Ca2BN2F in No. 62 was studied in r²SCAN, where its bulk modulus B equals 84 GPa.

Within r²SCAN, Ni15RhGe4 in No. 123 is found to have a bulk modulus B of 213 GPa.

PaHfCo2 in No. 11 was studied in r²SCAN, where its bulk modulus B equals 159 GPa.

GdH2Cl in No. 166 was studied in r2SCAN+rVV10, where its bulk modulus B equals 40 GPa.

HfSbTe in Immm was studied in r²SCAN, where its bulk modulus B equals 81 GPa.

Within r2SCAN+U, V(PO4)(OH) in P-1 is found to have a bulk modulus B of 84 GPa.

distrontium stannate (Sr2SnO4) in No. 138 was studied in r²SCAN, where its bulk modulus B equals 123 GPa. When Sr2SnO4 (I4/mmm) is measured, the bulk modulus is 122 GPa (powder, synchrotron XRD in a diamond anvil cell).

BaCu2(AsO4)2 in No. 14 was studied in r²SCAN, where its bulk modulus B equals 59 GPa.

Within r2SCAN+rVV10, ordered Ga0.5Al0.5P in No. 115 is found to have a bulk modulus B of 91 GPa.

stranskiite (CuZn2(AsO4)2) was studied in r2SCAN+U, where its bulk modulus B equals 86 GPa.

strontium zincate (SrZnO2) in No. 62 was studied in r²SCAN, where its bulk modulus B equals 104 GPa.

Within r2SCAN+rVV10, ordered Mg0.5Hg0.5Se in No. 122 is found to have a bulk modulus B of 52 GPa.

Within r²SCAN, ZrFe6Ge4 in No. 166 is found to have a bulk modulus B of 148 GPa.

Cu2ZnSnSe2S2 in No. 42 was studied in r²SCAN, where its bulk modulus B equals 70 GPa.

RhCu2Ga7 in No. 128 was studied in r²SCAN, where its bulk modulus B equals 109 GPa.

Within r²SCAN, AgCd2AlTe4 in No. 121 is found to have a bulk modulus B of 43 GPa.

Within r²SCAN, wurtzite zinc monoxide in No. 186 is found to have a bulk modulus B of 150 GPa. Measurements on it find a bulk modulus of 143 GPa (hexagonal, 293 K, polycrystal average from single-crystal data).

SrRh2Al10 in Cmcm was studied in r²SCAN, where its bulk modulus B equals 110 GPa.

Within r²SCAN, Ni3Ti-type HfPd3 is found to have a bulk modulus B of 196 GPa.

TcRh in No. 187 was studied in r²SCAN, where its bulk modulus B equals 314 GPa.

Within r2SCAN+U, ZnTiV(PO4)3 in R3c is found to have a bulk modulus B of 146 GPa.

Within r²SCAN, DyWB4 in Pbam is found to have a bulk modulus B of 232 GPa.

Within r²SCAN, Na2Mn3O7 in No. 2 is found to have a bulk modulus B of 84 GPa.

Sc6ReO12 in No. 148 was studied in r²SCAN, where its bulk modulus B equals 179 GPa.

SrMgCrF7 in No. 14 was studied in r2SCAN+U, where its bulk modulus B equals 60 GPa.

Within r²SCAN, Mg2Ga2Se2S3 in No. 164 is found to have a bulk modulus B of 31 GPa.

TlNb6Se8 in No. 147 was studied in r²SCAN, where its bulk modulus B equals 85 GPa.

Ti4O5 in No. 87 was studied in r2SCAN+U, where its bulk modulus B equals 180 GPa.

Within r²SCAN, K2ZnO2 in No. 72 is found to have a bulk modulus B of 52 GPa.

ordered BeSn0.5Ge0.5As2 in No. 82 was studied in r²SCAN, where its bulk modulus B equals 72 GPa.

Sc4SiS2 in Cmcm was studied in r²SCAN, where its bulk modulus B equals 95 GPa.

ZnCrF5 in No. 15 was studied in r2SCAN+U, where its bulk modulus B equals 64 GPa.